Calculated properties

formula & symmetry & system & functional & remark & result & experiment \\
\hline
KLiCu2Br4 & I222 & +1% uniaxial strain along [010], other dimensions held & HSE06 & without LO-TO splitting & highest-frequency Γ mode without LO–TO splitting 299 1/cm & - \\
InGaAlBAs4 & I-4 & on the lattice of InGaAlBP4 & PBE0 & - & calculated band-gap energy 2.0 eV & - \\
hexagonal BN & - & +0.5% uniaxial strain along [11-20] & rev-vdW-DF2 & without LO-TO splitting & highest-frequency Γ mode without LO–TO splitting 1333 1/cm & unstrained BN (hexagonal, AA' stacking, P63/mmc): highest zone-centre phonon = 1367 cm⁻¹ (infrared spectroscopy) \\
Ag4In3GaO8 & P-3m1 & - & PBEsol & - & Hill shear modulus 32.90 GPa; modulus of elasticity (Hill average) 90.95 GPa; elastic modulus C11 173.8 GPa; elastic modulus C12 80.38 GPa; elastic modulus C13 90.36 GPa & - \\
CsRbAlGaS4 & C2 & - & PBEsol & - & hole conductivity effective mass (directional harmonic mean) 1.808 m0; Hill shear modulus 8.06 GPa; modulus of elasticity (Hill average) 20.76 GPa; highest Gamma-point phonon wavenumber of the calculated cell 468.5 1/cm; enthalpy of mixing ΔH_mix from the C2 end members CsRbAl2S4 and CsRbGa2S4 0.990 meV atom⁻¹; νH 0.288 & - \\
SrCa2N2 & P-3m1 & - & RPA@r2SCAN & - & E_f -0.7 eV/atom & - \\
Ti4Co3Cu & Pmmm & - & PBEsol & - & net magnetic moment μ 0.1 Bohr magnetons per atom & - \\
Sn3Ge2Si3 & P3m1 & at 0.5 GPa & r²SCAN & - & calculated band-gap energy 0.0 eV & - \\
WMo2STe2Se3 & Cm & - & DD-r2SCANH & - & calculated band-gap energy 1.3 eV & - \\
rocksaline MgMoN2 & - & -1% uniaxial strain along [0001] & PBEsol & - & lowest zone-centre optic mode frequency (negative when imaginary) 125.1 1/cm; relative permittivity εr (electronic contribution, averaged over directions) 11.61; zero-frequency electronic refractive index (directional average) 3.407 & - \\
BaFeSeO6 & P312 & on the lattice of BaFeTeO6 & SevenNet-l3i5 (machine-learned potential) & without LO-TO splitting & highest-frequency Γ mode without LO–TO splitting 624 1/cm & - \\
TaVCu6Zn4 & I4/mmm & at 15 GPa & r²SCAN & - & lowest zone-centre optic mode frequency (negative when imaginary) 101.4 1/cm & - \\
CaHgBr2 & R-3m & - & r²SCAN & - & E_f -1.8 eV/atom & - \\
Al2GaB2P5 & Cm & +1.5% uniaxial strain along [010] & vdW-DF3-opt1 & - & strain-induced change in total energy 1.900 meV atom⁻¹; σ (uniaxial, tension positive) 2.499 GPa & - \\
BaVZnF6 & P312 & - & r²SCAN & - & lowest zone-centre optic mode frequency (negative when imaginary) 68.43 1/cm & - \\
In3GaSe4 & R3m & +1.6% uniaxial strain along [11-20], other dimensions held & r2SCAN+D3(BJ) & - & lowest zone-centre optic mode frequency (negative when imaginary) 16.73 1/cm & - \\
BaSrPt2Ge6 & Amm2 & - & r2SCAN+rVV10 & - & average DOS within approximately ±0.4 eV of the Fermi level 0.317 states/eV per atom & - \\
Au2Cu2SnSb & I4mm & - & LDA & doubtful: it includes the strain energy of another functional's geometry & E_f -0.1 eV/atom & - \\
ScPdSi & P-62m & - & r²SCAN & - & density 6.076 g/cm3; ⟨dNN⟩ 2.607 angstrom; unit-cell edge length a 6.572 angstrom; lattice parameter c 3.934 angstrom; mean distance between the scandium site and the 11 closest atoms 2.931 angstrom & - \\
AlBN2 & Pm & - & rev-vdW-DF2 & without LO-TO splitting & highest-frequency Γ mode without LO–TO splitting 1388 1/cm & - \\
PdPtNi2GeSi & P4mm & -2.4% uniaxial strain along [110], other dimensions held & PBEsol & - & average DOS within approximately ±0.2 eV of the Fermi level 0.175 states/eV per atom; strain-induced change in total energy 8.180 meV atom⁻¹; σ (uniaxial, tension positive) -8.841 GPa & - \\
W2HfMoS8 & P3m1 & - & rVV10 & - & volume 19 Å^3/atom & - \\
Fe3Al & Fm-3m & +2.4% biaxial strain in the (111) plane & PBEsol & - & volume 12 Å^3/atom & - \\
Y2Se3 & C2/m & -3% biaxial strain in the (001) plane & HSE06 & without LO-TO splitting & highest-frequency Γ mode without LO–TO splitting 238 1/cm & - \\
Cd3Hg3S4Te2 & P3m1 & - & PET-OMat-S (machine-learned potential) & - & E_f -0.3 eV/atom & - \\
GdMoN3 & Cmcm & - & PBEsol & doubtful & hole conductivity effective mass (directional harmonic mean) 0.712 m0 & - \\
In3Al2P2Sb3 & R3m & - & PBEsol & - & elastic modulus C44 21.50 GPa; νH 0.301; HV (empirical estimate) 3.560 GPa; longitudinal wave speed cL in a polycrystal 4.149 km/s; polycrystalline shear wave velocity 2.213 km/s; elastic-constant Debye temperature TD 241.0 K & - \\
ScSb3Se6 & R3m & - & PET-OMat-S+D3(BJ) (machine-learned potential) & - & bulk elastic modulus 36 GPa & - \\
Nb2WMo & Fm-3m & - & optB86b-vdW & without LO-TO splitting & highest-frequency Γ mode without LO–TO splitting 247 1/cm & - \\
NbSiSb & P4/nmm & - & PBEsol+DMFT & - & largest lasting magnetic moment of any d shell in the paramagnetic regime 0.099 μ_B; largest instantaneous d-electron local moment 1.715 μ_B; effective mass enhancement 1.065 & - \\
V2Ni4Al3Ga3 & I4/mmm & - & PBEsol & - & volume 12 Å^3/atom & - \\
CoSi & Pnma & +1% uniaxial strain along [010] & r²SCAN & - & lowest zone-centre optic mode frequency (negative when imaginary) 154.6 1/cm & - \\